DFT results

crystal  symmetry  system  functional  remark  result  experiment
tetragonal SrNi2Ge2  I4/mmm  -  r²SCAN  -  average volume per atom 17.8 Å^3/atom  -
orthorhombic SrLuCuSe3  Cmcm  -  HSE06  -  formation enthalpy -1.73 eV per atom  -
rhombohedral Al2S3  R-3c  -  G0W0 with the Wannier-Mott model (from r2SCAN)  with the Wannier-Mott model standing in for that equation, estimated for the indirect exciton, with the direct one at 4.04 eV  theoretical optical gap E_opt from G_0W_0 plus the Bethe-Salpeter equation 3.73 eV  Al2S3 (P61): band gap 4.1 eV
Na3Co2O4  C2/c  -  r²SCAN  -  formation enthalpy -1.43 eV per atom  -
orthorhombic LiTaO3  Pnma  -  HSE06  -  theoretical band-gap energy 4.27 eV  LiTaO3 (R3c): band gap 4.7 eV
monoclinic Sr2NiH4  C2/c  -  r²SCAN  -  theoretical band-gap energy 1.15 eV  -
monoclinic FeMoO(PO4)  C2/c  -  r2SCAN+U  -  average volume per atom 12.0 Å^3/atom  -
cubic Dy3Au8In5  Pm-3m  -  PBE  -  average volume per atom 21.5 Å^3/atom  -
orthorhombic Sr2ZnZrO5  Ima2  -  HSE06  -  theoretical band-gap energy 4.51 eV  -
wurtzite MnO  P63mc  start: HSE06  spin-polarised G0W0 from HSE06 (with PBE+U's spin-orbit coupling added)  -  HSE06+G0W0 band gap with spin-orbit coupling 2.62 eV; exchange splitting of the conduction band minimum from G0W0 on top of HSE06 including spin-orbit coupling 0.00 eV; offset of the lowest unoccupied d level above the conduction band edge from HSE06-based G₀W₀ including spin-orbit coupling 3.48 eV  -
tetragonal Ni9H  I-4m2  -  r²SCAN  -  formation enthalpy 0.04 eV per atom  -
Cs2GdGaO4  I-4  -  r²SCAN  -  formation enthalpy -2.36 eV per atom  -
orthorhombic PbHfO3  Cmcm  -  r2SCAN+rVV10  -  mass density 10.30 g/cm³; decomposition energy (negative if stable) 95 meV atom⁻¹; cohesive energy 6.40 eV per atom  -
monoclinic NaMoClF3  Cc  -  a study of an altermagnet's splitting in HSE06 (with r2SCAN's k-mesh correction)  -  HSE06-calculated average altermagnetic (AM) splitting of opposite-spin bands 0.015 eV  -
Mn2CrRuO6  R3  -  r2SCAN+U  -  mass density 5.68 g/cm³; decomposition energy (negative if stable) 90 meV atom⁻¹  -
tetragonal HfMn3Rh4  P4/mmm  -  r²SCAN  -  mass density 10.58 g/cm³; decomposition energy (negative if stable) 8 meV atom⁻¹; cohesive energy 5.38 eV per atom; N(E_F) 0.42 per eV per atom  -
triclinic Tl4TeO5  P-1  -  DD-r2SCANH with spin-orbit coupling  -  theoretical band-gap energy 2.62 eV  -
tetragonal EuSO4  I-42m  -  r2SCAN+rVV10  -  mass density 4.93 g/cm³; decomposition energy (negative if stable) 27 meV atom⁻¹; cohesive energy 5.20 eV per atom  EuSO4 (BaSO4 type, Pnma): density 5.38 g/cm³ (X-ray diffraction)
orthorhombic CoVO4  Cmcm  element: Li  r²SCAN  -  average binding energy of interstitial Li 3.34 eV per atom; average Li intercalation voltage 3.34 V; volumetric strain ΔV/V_0 due to filling with Li 17.0 %; moles of Li atoms taken up per mole of host formula units 1; decomposition energy after filling with lithium (negative if stable) 12 meV atom⁻¹  -
tetragonal Cs2NiFeO4  I-4  -  r2SCAN+rVV10  -  theoretical band-gap energy 0.99 eV  -
tetragonal K2C2  I4_1/acd  -  HSE06  -  theoretical E_g^dir 4.55 eV  -
tetragonal TlCN  P4/nmm  -  HSE06  -  magnetic moment 0.00 μB/atom  -
hexagonal KNbS2  P6_3/mmc  -  r2SCAN+rVV10  -  average volume per atom 19.9 Å^3/atom  volume 19.65 Å³/atom (diffraction)
rhombohedral Li2TiTeO6  R3  -  r²SCAN  -  average volume per atom 10.7 Å^3/atom  -
tetragonal LiBO2  P4_12_12  -  r²SCAN  -  formation enthalpy -2.53 eV per atom  LiBO2 (P21/c): formation enthalpy -1032.2 kJ/mol (298.15 K)
monoclinic CaRuSiO5  C2/c  -  r²SCAN  -  average volume per atom 11.6 Å^3/atom  -
orthorhombic Sr2AsF  Pmmn  -  r²SCAN  -  theoretical E_g^dir 1.38 eV  -
TaW2As  P4/nmm  -  r2SCAN+rVV10  -  formation enthalpy -0.21 eV per atom  -
Mg2Cu  Fddd  -  r²SCAN  -  average volume per atom 17.7 Å^3/atom  volume 18.22 Å³/atom (diffraction)
orthorhombic TiS2  Pnma  -  PBE  -  formation enthalpy -1.02 eV per atom  TiS2 (α, P-3m1): formation enthalpy -97.3 kcal/mol (298 K)
Cd3Mn2S5  I-4m2  -  r²SCAN  -  magnetic moment 0.00 μB/atom  -
monoclinic V5F17  C2/m  -  HSE06  -  E_g (HSE06) 2.52 eV  -